| compound | space group | system | experiment | functional | remark | result |
|---|---|---|---|---|---|---|
| SnGe2O6 | C2 | - | - | MACE-MPA-0 (machine-learned potential) | - | bulk modulus B 26 GPa |
| WGeSi | Amm2, no. 38 | - | - | DFT-PBE | - | formation energy -0.1 eV atom⁻¹ |
| HfVO4 | Cmmm | - | - | DFT-PBE | - | lattice constant a 6.574 angstrom; lattice constant b 6.658 angstrom; lattice constant c 3.121 angstrom; theoretical density 7.134 g/cm^3; avg. NN distance rNN 1.971 angstrom; mean Hf–neighbor distance (6 nearest neighbors) 2.080 angstrom |
| H4MgCdO4 | C2/m, no. 12 | - | - | PBEsol+D3(BJ) | - | average electron effective mass 0.35 m_e |
| AgCuAl (100) | I4mm, no. 107 | 14.2 Å slab | - | DFT-PBE | doubtful | density of states N(E) averaged over approximately EF ± 0.2 eV 0.309 states/eV per atom |
| FeCoNi | P3m1, no. 156 | - | - | rev-vdW-DF2 | doubtful: it includes the strain energy of another functional's geometry | formation energy 0.0 eV atom⁻¹ |
| BiSbTe3 | P2/m, no. 10 | two-dimensional crystal, 2-layer | - | DFT-HSE06 | - | EA 4.2 eV |
| GeSiC2 | R3m | neutral C vacancy (next to 3 Ge and 1 Si), 28-atom cell, from the pure elements | - | SevenNet-l3i5 (machine-learned potential) | - | ΔEf 1.2 eV |
| CuZnO2 | P3m1, no. 156 | nitrogen on the oxygen site (site 2 of 6), 1 out of 18 | - | DFT (LDA) | - | density of states N(E) averaged over approximately EF ± 0.4 eV 0.750 states/eV per atom |
| WCrGe2Si2 (010) | Amm2, no. 38 | 4.6 Å slab | - | MACE-MPA-0 (machine-learned potential) | - | surface energy σ 1.3 J/m² |
| ZnSiN2 | P3m1 | neutral Zn vacancy, 36-atom cell | - | DFT-PBE | - | average displacement of first-nearest-neighbor atoms away from the defect site 0.003 angstrom; maximum change in position of a host atom 0.090 angstrom |
| RuNiAl2 (110) | P4/mmm, no. 123 | 8.4 Å slab | - | DFT-PBEsol | - | workfunction 4.9 eV |
| TiMoSi4 (001) | P2/c, no. 13 | 5.9 Å slab | - | DFT-PBEsol | - | workfunction 4.8 eV |
| InAlB2Sb4 (010) | Cm, no. 8 | 10.1 Å slab | - | PBE+D3(BJ) | doubtful: it includes the strain energy of another functional's geometry | surface energy σ 0.5 J/m² |
| rock-salt ZrN (001) | Fm-3m, no. 225 | 9.1 Å slab | - | PET-OMat-S (machine-learned potential) | - | surface energy σ 1.2 J/m² |
| CdO | P42/mnm, no. 136 | - | CdO (Fm-3m): volume 12.95 Å³/atom (diffraction) | DFT-PBEsol | - | mean atomic volume 17 Å³/atom |
| Cs2Au2Br3Cl3 | Fmm2, no. 42 | - | - | HSE06@PBE | - | computed band gap Eg 1.5 eV |
| Al3GaSb3Bi | Pmm2, no. 25 | neutral antisite antimony on the bismuth sublattice, simulation box of 32 atoms | - | DFT-PBEsol | - | computed widest gap in the density of states around EF 0.513 eV; computed HOMO-LUMO energy gap ΔEHL 0.513 eV |
| Al4PAs2Sb | Cm | (010) surface, 8.1 Å film | - | DFT-PBEsol | - | computed minimum vertical band gap 1.222 eV |
| HfTi3 (0001) | P63/mmc, no. 194 | 9.3 Å slab | - | DFT-PBEsol | - | workfunction 4.5 eV |
| Bi4Te3Se3 | - | two-dimensional crystal | - | PBE+D3(BJ) | - | VBM depth below vacuum 5.6 eV |
| HfTe2 | P-3m1, no. 164 | two-dimensional crystal, 3-layer | - | PBE+D3(BJ) | - | avg. NN distance rNN 2.872 angstrom; thickness d from the bottommost to the topmost atom 16.81 angstrom; mean layer spacing 6.600 angstrom |
| zinc-blende SiGe (110) | F-43m, no. 216 | H-capped slab of thickness 15.7 Å | - | DFT-PBEsol | - | VBM depth below vacuum 4.4 eV |
| PtNiSi | Imm2, no. 44 | palladium on the nickel site, doped at 1 in 8, biaxially strained by +3% in the (110) plane | - | MACE-MPA-0 (machine-learned potential) | - | substitutional energy -0.2 eV |
| Ge3Si5 | Pm, no. 6 | neutral interstitial xenon atom, 32-atom host supercell, Ge-rich regime | - | SevenNet-l3i5 (machine-learned potential) | - | ΔEf 5.3 eV |
| SnSi7 | P-4m2, no. 115 | gallium on the silicon site (site 3 of 4), 1 out of 28 | - | WC | doubtful: it includes the strain energy of another functional's geometry | substitutional energy 0.4 eV |
| δ-AuSn (10-10) | P63/mmc, no. 194 | 7.6 Å slab | - | r2SCAN+D3(BJ)-ATM | doubtful: it includes the strain energy of another functional's geometry | surface energy σ 0.7 J/m² |
| Te2GeO6 (010) | P21/c, no. 14 | 10.3 Å slab | - | PBEsol+D3(BJ) | - | VBM depth below vacuum 6.6 eV |
| Sr2TiNbO6 | I4/m | Ba substituting for Sr, 1 in 6 | - | vdW-DF-cx | doubtful: it includes the strain energy of another functional's geometry | substitutional energy 0.1 eV |
| HfZrTi2O8 | P2, no. 3 | - | - | DFT-PBE | - | Γ-point frequency of the computational cell's topmost phonon branch 788.1 cm^-1; mixing enthalpy with respect to P2/c HfTiO4 and P2/c ZrTiO4 0.143 meV atom⁻¹ |
| Hf2ReS3Se3 | - | two-dimensional crystal | - | DFT-PBE | doubtful: the cell and its end members may not have kept one structure | alloy formation energy referenced to the corresponding HfSSe and ReSSe sheets -43.85 meV atom⁻¹ |
| rutile-type IrO2 | - | tantalum on the iridium site, 1 out of 8 | - | DFT-PBEsol | - | density of states N(E) averaged over approximately EF ± 0.4 eV 0.399 states/eV per atom |